First-principles data

At the HSE06@PBE level, Ga2PAs (Pmn21) shows a theoretical energy band gap of 1.89 eV. Experimentally, Ga2PAs (alloy, F-43m) has a band gap of 2.0 eV (300 K).